Simulation summary

K2NaBi in F-43m | hybrid DFT (HSE06) | volume: 35.4 Å³ per atom
Bi4PdRh in P2/m | DFT-PBEsol | volume: 23.8 Å³ per atom
delta′-Ti2N in I4_1/amd, +2% (001) biaxial strain | DFT-PBEsol | volume: 12.7 Å³ per atom; vs experimental value: unstrained Ti2N (I41/amd): volume 12.58 Å³/atom (diffraction)
FeSb2 in I4/mcm | TM | volume: 19.1 Å³ per atom; vs experimental value: FeSb2 (Pnnm): volume 20.32 Å³/atom (diffraction)
Pb5S4Te in R-3m, -1% (11-20) biaxial strain | DFT (r2SCAN) | volume: 27.8 Å³ per atom
In2S3 in R-3 | DFT-PBEsol | volume: 22.8 Å³ per atom; vs experimental value: In2S3 (R-3c): volume 21.83 Å³/atom (diffraction)
In2Ga2P3As in Cmm2 | r2SCAN+SOC | volume: 23.5 Å³ per atom
PdO2 in P6_3mc | r2SCAN+D3(BJ) | volume: 11.3 Å³ per atom
RhGeO4 in Cmmm, +2% [010] uniaxial strain | DFT (r2SCAN) | volume: 10.1 Å³ per atom
YTiAu2Ge2 in P3m1 | DFT (r2SCAN) | volume: 19.0 Å³ per atom
La2InSi2 in Immm | DFT (r2SCAN) | volume: 25.3 Å³ per atom
SrGa4O7 in C2/c | DFT (r2SCAN) | volume: 14.2 Å³ per atom; vs experimental value: volume 14.11 Å³/atom (diffraction)
Ba3Ca in P-6m2 | hybrid DFT (HSE06) | volume: 61.5 Å³ per atom
TiAgB in Cmcm, +1.2% (100) biaxial strain | TM | volume: 12.5 Å³ per atom
V3Ni2 in I4/mmm, +1% uniaxial strain along [001] | MEAM (force field) | volume: 12.7 Å³ per atom
WMo2 in Fmmm | DFT (r2SCAN) | volume: 15.7 Å³ per atom